zirconium tungsten titanium silicide (Zr2WTiSi4) in Pm was studied in GGA-PBEsol (remark: doubtful: it includes the strain energy of another functional's geometry), where its formation energy equals -0.68 eV per atom.
Within GGA-PBEsol, LiPb intermetallic in Fd-3m (remark: doubtful) is found to have an average Fermi velocity of 6.234 10⁵ m/s.
hafnium zirconium oxide (Hf3ZrO8) in P-4m2 was studied in GGA-PBEsol, where its mean atomic volume equals 10.9 Å³ per atom.
Within SevenNet-0+D3(BJ) (machine-learned potential), lead strontium zirconium oxide (PbSrZr2O6) in Amm2 is found to have a mean atomic volume of 14.8 Å³ per atom.
Within r²SCAN, YAlSi2O7 in C2 is found to have a mean atomic volume of 10.9 Å³ per atom.
Within GGA-PBEsol, gold lead oxide (Au5Pb2O6) in P-31m (remark: doubtful: it includes the strain energy of another functional's geometry) is found to have a formation energy of -0.28 eV per atom.
manganese phosphide (Mn2P) in P-62m (NM calculation) was studied in WC (remark: doubtful: it includes the strain energy of another functional's geometry), where its energy referenced to the solution from a ferromagnetic initial guess equals 81.86 meV per Mn atom.
3C-SiC in F-43m (+2.4% uniaxial strain along [001], other dimensions held) was studied in GFN1-xTB (tight binding), where its strain energy equals 6.569 meV atom⁻¹ and its uniaxial stress (+ tensile, − compressive) equals 7.714 GPa.
Within r²SCAN, γ′-Ni4N (under biaxial strain of +0.5% in the (110) plane) is found to have a net magnetic moment μ of 0.39 μB/atom.
Within RPBE, ruthenium gold germanide (RuAuGe2) in Pmn21 is found to have a DOS within ~0.2 eV of EF of 0.320 states/eV per atom.
lutetium gallium aluminum oxide (LuGa2AlO6) in Cm (at 3 GPa) was studied in GGA-PBEsol, where its calculated minimum vertical band gap equals 2.777 eV.
Within PET-OMat-S (machine-learned potential), Ag5CuSn2 in Pmm2 (-2% biaxial strain in the (010) plane) is found to have a mean atomic volume of 18.5 Å³ per atom.
Within PET-OMat-S (machine-learned potential), rutile HfO2 in P42/mnm (under biaxial strain of -3% in the (001) plane) is found to have a strain energy of 26.95 meV atom⁻¹ and a half-trace of the in-plane stress tensor (compression negative) of -11.71 GPa.
CsTlBrF2 in Imm2 (+2% uniaxial strain along [001]) was studied in GGA-PBE, where its strain energy equals 0.643 meV atom⁻¹ and its uniaxial stress (+ tensile, − compressive) equals 0.353 GPa.
Within r²SCAN, a 2D sheet of Bi3SbTe6 is found to have a conduction band minimum below the vacuum level of 4.20 eV.
copper bromide (CuBr) in Pa-3 (at 4 GPa) was studied in PET-OMAD-S (machine-learned potential) (remark: without LO-TO splitting), where its top zone-centre optical mode equals 224 cm⁻¹. Experimentally, CuBr (F-43m) at ambient pressure has a highest zone-centre phonon of 138 cm⁻¹ (single crystal, 80 K, Raman).
indium gallium zinc oxide (InGaZnO4) in R3m was studied in HSE, where its calculated minimum vertical band gap equals 3.099 eV. Experiment gives InGaZnO4 (R-3m) a band gap of 3.27 eV (powder, optical gap).
Within GGA-PBE, calcium silver antimonide (CaAg4Sb2) in R-3m is found to have a mean atomic volume of 22.7 Å³ per atom.
Within B3LYP, SnWO5 in I4mm is found to have a calculated electronic band gap of 3.83 eV.
Within PET-OMAD-S (machine-learned potential), Ti3MoN2 in Imm2 is found to have a formation energy of -1.25 eV per atom.
magnesium cadmium zinc telluride (MgCd2ZnTe4) in Cm was studied in GGA-PBE, where its isotropic aggregate VS equals 1.663 km/s and its Debye temperature (elastic) equals 172.0 K.
Within GGA-PBEsol, ScNbNi2 intermetallic in Pm (under uniaxial strain of -1.2% in the [100] direction) is found to have a mean atomic volume of 14.7 Å³ per atom.
K2Ca2AsSb in P4mm was studied in DFT-LDA, where its formation energy equals -0.87 eV per atom.
Within r²SCAN, vanadium molybdenum nitride (VMoN2) in P-6m2 (under biaxial strain of +2% in the (0001) plane) is found to have a mean atomic volume of 9.6 Å³ per atom.
fluorite-type Al2Cu in Fm-3m (-1% biaxial strain in the (001) plane) was studied in DFT-LDA, where its lowest zone-center optical phonon frequency (negative if imaginary) equals 276.5 cm⁻¹.
Within r²SCAN+D3(BJ), AgNO2 in Imm2 (remark: doubtful) is found to have a b lattice parameter of 6.324 Å. When it is measured, a = 3.528, b = 6.172, c = 5.181 Å (diffraction, on the paper's own axes).
FeB-type TiSi in Pnma (+0.8% uniaxial strain along [010]) was studied in LAK, where its DOS within ~0.2 eV of EF equals 0.259 states/eV per atom.
Within HSEsol, niobium tungsten vanadium oxide (Nb2WVO8) in Cmm2 (remark: not the ground state) is found to have a largest on-site spin moment of 1.471 μ_B.
cobalt bismuth sulfide (Co3Bi2S2) in C2/m was studied in r²SCAN, where its DOS within ~0.4 eV of EF equals 0.550 states/eV per atom, its spin polarization near the Fermi level equals -19.60 % and its largest on-site spin moment equals 0.792 μ_B.
Within HSE06@PBE, rhombohedral KNbO3 is found to have a calculated electronic band gap of 4.28 eV.
Li3Ag intermetallic in I4/mmm was studied in r²SCAN, where its formation energy equals -0.12 eV per atom.
Within GGA-PBEsol, honeycomb Na2IrO3 (under uniaxial strain of +2.4% in the [010] direction) is found to have a largest Ir–ligand distance in the first coordination shell of 2.048 Å and a mean lateral strain ε_lat of -0.715 %.